{"formula": "monoclinic Fe₂NiCu", "sg": "Cm", "xc": "PET-OMat-S (machine-learned potential)", "lowest optical phonon at the zone centre (negative if imaginary) [cm⁻¹]": 76.85}
{"formula": "orthorhombic Pb₂FeNbO₆", "sg": "Amm2", "xc": "PBE", "magnetic moment [μB per atom]": 0.4}
{"formula": "rhombohedral magnesium tin nitride", "sg": "R3m", "xc": "PBE", "density [g/cm³]": 4.925, "mean distance to the nearest neighbour [Å]": 2.062, "lattice constant a [Å]": 3.433, "lattice constant c [Å]": 16.95, "mean distance from the Sn site to its first shell of neighbours [Å]": 2.005}
{"formula": "rutile-type vanadium(II) fluoride", "case": "under biaxial strain of -0.5% in the (001) plane", "xc": "mBJ", "hole mass (harmonic mean over directions) [m_e]": 4.375, "largest spin moment on one atom [μB]": 2.760}
{"formula": "Zr10CrSb5", "sg": "I422", "xc": "revPBE", "density of states within about 0.4 eV of the Fermi level [states/eV per atom]": 0.876}
{"formula": "cubic platinum silicide", "sg": "P2₁3", "xc": "PBE", "lowest optical phonon at the zone centre (negative if imaginary) [cm⁻¹]": 51.25}
{"formula": "theta-CuGa2", "sg": "P4/mmm", "case": "+3% biaxial strain in the (001) plane", "xc": "PBEsol", "remark": "without LO-TO splitting", "highest zone-center phonon [cm⁻¹]": 249}
{"formula": "TaMo2CrN4", "sg": "P3m1", "case": "at 6 GPa", "xc": "PBE", "remark": "doubtful", "density of states within about 0.2 eV of the Fermi level [states/eV per atom]": 0.387}
{"formula": "tetragonal Mn₃AgN", "sg": "P4̄m2", "xc": "PBEsol", "formation energy [eV per atom]": -0.2}
{"formula": "rhombohedral Ba₃MnIrO₆", "sg": "R3̄c", "xc": "r²SCAN", "magnetic moment [μB per atom]": 0.4}
{"formula": "cubic niobium monoxide", "sg": "Pm3̄m", "xc": "PBEsol", "volume [Å³ per atom]": 12, "measured": "volume = 12.44 Å³/atom (diffraction)"}
{"formula": "Ge2Al2Te5", "sg": "P-3m1", "case": "-2.4% biaxial strain in the (0001) plane", "xc": "LDA", "remark": "doubtful", "density of states within about 0.2 eV of the Fermi level [states/eV per atom]": 0.183}
{"formula": "triclinic Sb₂TaVO₈", "sg": "P1̄", "xc": "r²SCAN", "magnetic moment [μB per atom]": 0.0}
{"formula": "orthorhombic Na₂NiAlF₇", "sg": "Imma", "xc": "PBEsol", "formation energy [eV per atom]": -2.8}
{"formula": "rhombohedral Rb₂TeCl₃I₃", "sg": "R3m", "xc": "SevenNet-0 (machine-learned potential)", "formation energy [eV per atom]": -1.1}
{"formula": "rhombohedral CoPd", "sg": "R3̄m", "xc": "PBEsol", "remark": "doubtful: the k-mesh, or the interpolation on it, may be too coarse", "largest spin moment on one atom [μB]": 1.970, "measured": "CoPd (phase not stated): ordered moment = 2 μB (for Co, neutron diffraction)"}
{"formula": "spinel magnesium gallate", "case": "-3% biaxial (001) strain at constant perpendicular cell length", "xc": "SevenNet-0 (machine-learned potential)", "energy relative to the unstrained cell [meV/atom]": 22.55, "mean in-plane stress, positive in tension [GPa]": -12.02}
{"formula": "NaCl-type tin arsenide", "xc": "PBE", "volume [Å³ per atom]": 24}
{"formula": "β-LaSc3B4O12", "sg": "R32", "xc": "MACE-MPA-0+D3(BJ) (machine-learned potential)", "volume [Å³ per atom]": 11, "measured": "LaSc3B4O12 (Cc): volume = 11.10 Å³/atom (diffraction)"}
{"formula": "orthorhombic Na₂LiS₃", "sg": "Amm2", "xc": "PBE", "longest distance from S to its first shell of neighbours [Å]": 2.176}
{"formula": "tin monoxide", "case": "freestanding sheet", "xc": "PBEsol", "computed band gap [eV]": 3.0}
{"formula": "HfZrTi2Te8", "sg": "P2/m", "xc": "r²SCAN+D3(BJ)", "mean distance from the Te site to its 3 nearest neighbours [Å]": 2.827}
{"formula": "monoclinic TiGeSi", "sg": "C2/c", "case": "+1.5% [100] uniaxial strain", "xc": "PBE", "lattice constant a [Å]": 5.008, "lattice constant b [Å]": 8.458, "lattice constant c [Å]": 5.003, "density [g/cm³]": 5.372, "mean distance to the nearest neighbour [Å]": 2.592, "shortest distance from Si to its first shell of neighbours [Å]": 2.586}
{"formula": "TaNbCN", "sg": "P-6", "case": "+1.5% biaxial strain in the (11-20) plane", "xc": "PW91", "density of states within about 0.4 eV of the Fermi level [states/eV per atom]": 0.362, "energy relative to the unstrained cell [meV/atom]": 8.226, "mean in-plane stress, positive in tension [GPa]": 7.225}